[HSE06 hybrid DFT] HfTi2S6 in P-31m: calculated minimum vertical gap between the valence and conduction bands = 1.60 eV, calculated E_g^SOC = 0.99 eV, calculated lowest direct energy gap with spin–orbit effects = 1.54 eV
[HSE06 hybrid DFT] Cs2SnAsH in No. 11: calculated minimum vertical gap between the valence and conduction bands = 1.16 eV, calculated E_g^SOC = 1.14 eV, calculated lowest direct energy gap with spin–orbit effects = 1.14 eV
[r2SCAN+rVV10] Tl2UPu2Se6 in C2/m: calculated minimum vertical gap between the valence and conduction bands = 0.40 eV
[HSE06 hybrid DFT] TlNdP2S7 in P21/c (remark: 4f levels left out): calculated minimum vertical gap between the valence and conduction bands = 3.36 eV, calculated E_g^SOC = 3.32 eV, calculated lowest direct energy gap with spin–orbit effects = 3.33 eV
[HSE06 hybrid DFT] Li2W2O7 (lithium ditungstate) in No. 2: calculated minimum vertical gap between the valence and conduction bands = 5.20 eV, calculated E_g^SOC = 5.11 eV, calculated lowest direct energy gap with spin–orbit effects = 5.17 eV; vs experiment: band gap 4.03 eV (powder, UV-Vis diffuse reflectance)
[r2SCAN+U] CuMnTaO6 in No. 102: calculated minimum vertical gap between the valence and conduction bands = 0.71 eV, calculated E_g^SOC = 0.68 eV
[HSE06 hybrid DFT] Eu6ReO12 in No. 148: calculated minimum vertical gap between the valence and conduction bands = 0.78 eV
[r2SCAN meta-GGA] SrGa2TiO6 in No. 15: calculated minimum vertical gap between the valence and conduction bands = 4.33 eV
[HSE06 hybrid DFT] C18H16 in P21/c: calculated minimum vertical gap between the valence and conduction bands = 2.34 eV, calculated E_g^SOC = 2.32 eV
[HSE06 hybrid DFT] CaLaCuSe3 in Pnma: calculated minimum vertical gap between the valence and conduction bands = 1.66 eV, calculated E_g^SOC = 1.63 eV
[HSE06 hybrid DFT] Ba2SnTe3 in No. 164: calculated minimum vertical gap between the valence and conduction bands = 1.95 eV, calculated E_g^SOC = 1.73 eV, calculated lowest direct energy gap with spin–orbit effects = 1.73 eV
[HSE06 hybrid DFT] C16H12Cl4N2 in No. 14: calculated minimum vertical gap between the valence and conduction bands = 3.11 eV, calculated E_g^SOC = 3.00 eV
[GW (G0W0 from r2SCAN)] Hg2BeTe3 in No. 36: calculated minimum vertical gap between the valence and conduction bands = 1.35 eV, quasiparticle weight at the valence band maximum = 0.76, quasi-particle pole strength at the conduction band bottom = 0.78, calculated E_g^SOC = 1.10 eV, calculated lowest direct energy gap with spin–orbit effects = 1.10 eV
[r2SCAN+rVV10] Cs2LiScAs2 in No. 72: calculated minimum vertical gap between the valence and conduction bands = 1.57 eV
[HSE06 hybrid DFT] CsCrP2Se2S5 in C2: calculated minimum vertical gap between the valence and conduction bands = 2.88 eV
[HSE06 hybrid DFT] Nd4GaSbS9 in No. 41 (remark: 4f levels left out): calculated minimum vertical gap between the valence and conduction bands = 3.10 eV, calculated E_g^SOC = 3.00 eV, calculated lowest direct energy gap with spin–orbit effects = 3.05 eV
[HSE06 hybrid DFT] Cs2RbK2ReO6 in C2/m: calculated minimum vertical gap between the valence and conduction bands = 3.60 eV, calculated E_g^SOC = 3.55 eV, calculated lowest direct energy gap with spin–orbit effects = 3.56 eV
[HSE06 hybrid DFT] NdYCu2O4 in P-3m1 (remark: 4f levels left out): calculated minimum vertical gap between the valence and conduction bands = 3.95 eV
[HSE06 hybrid DFT] KNa2PuO5 in No. 71: calculated minimum vertical gap between the valence and conduction bands = 3.35 eV
[HSE06 hybrid DFT] Rb2Ni3F8 in No. 12: calculated minimum vertical gap between the valence and conduction bands = 5.98 eV
[HSE06 hybrid DFT] Ba3WN4 in No. 61: calculated minimum vertical gap between the valence and conduction bands = 2.93 eV, calculated E_g^SOC = 2.92 eV, calculated lowest direct energy gap with spin–orbit effects = 2.92 eV
[HSE06 hybrid DFT] YNbN2 in No. 194: calculated minimum vertical gap between the valence and conduction bands = 0.76 eV, calculated E_g^SOC = 0.35 eV, calculated lowest direct energy gap with spin–orbit effects = 0.70 eV
[HSE06 hybrid DFT] Cs3InCl4 in No. 63: calculated minimum vertical gap between the valence and conduction bands = 4.19 eV, calculated E_g^SOC = 3.93 eV
[HSE06 hybrid DFT] K3TbY2S6 in No. 12 (remark: 4f levels left out): calculated minimum vertical gap between the valence and conduction bands = 3.67 eV
[HSE06 hybrid DFT] AgGaTe3 in No. 15: calculated minimum vertical gap between the valence and conduction bands = 0.48 eV, calculated E_g^SOC = 0.39 eV, calculated lowest direct energy gap with spin–orbit effects = 0.48 eV
[r2SCAN+rVV10] Cs2AmCl6 in No. 139: calculated minimum vertical gap between the valence and conduction bands = 0.65 eV, calculated E_g^SOC = 0.47 eV
[r2SCAN+rVV10] CrSe3 in No. 14: calculated minimum vertical gap between the valence and conduction bands = 1.07 eV
[HSE06 hybrid DFT] Y2HgI6 in P-31m: calculated minimum vertical gap between the valence and conduction bands = 2.95 eV, calculated E_g^SOC = 2.49 eV, calculated lowest direct energy gap with spin–orbit effects = 2.93 eV
[HSE06 hybrid DFT] KHoCr2O8 in No. 164 (remark: 4f levels left out): calculated minimum vertical gap between the valence and conduction bands = 3.99 eV
[HSE06 hybrid DFT] K2W3O9(TeO3) in No. 14: calculated minimum vertical gap between the valence and conduction bands = 3.82 eV, calculated E_g^SOC = 3.67 eV, calculated lowest direct energy gap with spin–orbit effects = 3.67 eV
[HSE06 hybrid DFT] Se (selenium) in No. 15: calculated minimum vertical gap between the valence and conduction bands = 1.17 eV, calculated E_g^SOC = 0.97 eV; vs experiment: Se (P3221): smallest direct gap 1.95 eV (at an unstated temperature); Se (hexagonal, P3121): band gap 1.77 eV
[HSE06 hybrid DFT] Ga2SbSe4 in No. 126: calculated minimum vertical gap between the valence and conduction bands = 2.48 eV, calculated E_g^SOC = 2.34 eV, calculated lowest direct energy gap with spin–orbit effects = 2.42 eV